Computed values

Calculations on trigonal GaAl2N3 (space group P3m1) with GW (G0W0 from PBE) yield a calculated electronic band gap of 3.96 eV. When GaAl2N3 (alloy, P63mc) is measured, the band gap is 4.87 eV (film, optical transmittance and reflectance). With MACE-MPA-0 (machine-learned potential), we obtain for trigonal ZrTaW4N6 (space group P3m1) (under biaxial strain of +1.5% in the (0001) plane, other dimensions fixed) an energy difference ΔE with respect to the unstrained lattice of 8.048 meV/atom and an average in-plane stress (tensile positive) of 7.803 GPa. Calculations on wurtzite AlP (space group P63mc) (-1% uniaxial strain along [1-100]) with DFT (PBEsol) yield a lattice constant a of 3.836 Å, a c of 6.350 Å, a density of 2.363 g/cm^3, a mean distance to the closest neighbouring atom of 2.358 Å, a shortest Al–neighbor distance in the first coordination shell of 2.358 Å and a longest center-to-vertex distance in the Al coordination polyhedron of 2.375 Å. Experiment gives unstrained AlP (F-43m) a density of 2.424 g/cm³. With PET-OMAD-S+D3(BJ) (machine-learned potential), we obtain for trigonal lanthanum yttrium oxide (space group P3m1) (uniaxial [0001] strain of +1.5%) a volume of 14.6 Å³ per atom. Calculations on tetragonal titanium hydride (-1% (110) biaxial strain) with DFT-LDA yield a calculated electronic band gap of 0.00 eV. In experiments on unstrained TiH2 (Fm-3m), the band gap is 0 eV (metallic, no gap). Calculations on monoclinic ordered RuGe0.5Si0.5 (space group P21) (uniaxial [100] strain of +4.5%) with DFT (PBEsol) yield a lattice constant a of 4.969 Å, a b lattice parameter of 4.681 Å, a c of 4.708 Å, a density of 9.187 g/cm^3, a mean distance to the closest neighbouring atom of 2.409 Å and a shortest Ge–neighbor distance in the first coordination shell of 2.439 Å. With MACE-MPA-0 (machine-learned potential), we obtain for InAg3O2 (space group R-3m) a lowest zone-center optical phonon frequency (negative if imaginary) of 25.62 cm-1. Calculations on orthorhombic ScInAlN3 (space group Imm2) with DFT (PBE) yield a volume of 11.1 Å³ per atom. With DFT (PBE), we obtain for NbN (space group Fm-3m) (remark: without LO-TO splitting) a highest optical phonon frequency at Γ of 371 cm-1. Calculations on Mo3ZrNb2N6 (space group P3m1) with PET-OMat-S (machine-learned potential) yield a bulk modulus K of 264 GPa. Calculations on monoclinic Au7Zn (space group P2/m) (uniaxial [010] strain of -1.5%) with DFT (PBEsol) yield a lattice constant a of 4.970 Å, a b lattice parameter of 2.876 Å, a c of 9.469 Å, a density of 18.04 g/cm^3, a mean distance to the closest neighbouring atom of 2.804 Å and a shortest Zn–neighbor distance in the first coordination shell of 2.741 Å. Calculations on Cu6AlGa (space group Pmm2) with DFT (PBEsol) yield a volume of 12.0 Å³ per atom. Calculations on monoclinic Ge6SeTe5 (space group Cm) with PET-OMat-S (machine-learned potential) yield a formation energy of -0.12 eV/atom. With PBE+D3(BJ), we obtain for WMoSe4 (space group Pmma) (+1% biaxial strain in the (001) plane, other dimensions held) (remark: doubtful) an ε(0) of 13.7. Calculations on TiSi2O6 (space group C2) (-0.5% biaxial strain in the (100) plane) with DFT (PBEsol) yield a lattice constant a of 9.414 Å, a b lattice parameter of 4.940 Å, a c of 5.660 Å, a density of 2.525 g/cm^3, a mean distance to the closest neighbouring atom of 1.647 Å and a shortest Ti–neighbor distance in the first coordination shell of 1.802 Å. Calculations on tetragonal K2TaSbO6 (space group P4/mmm) with PET-MAD-S 1.6 (machine-learned potential) (remark: without LO-TO splitting) yield a highest optical phonon frequency at Γ of 812 cm-1.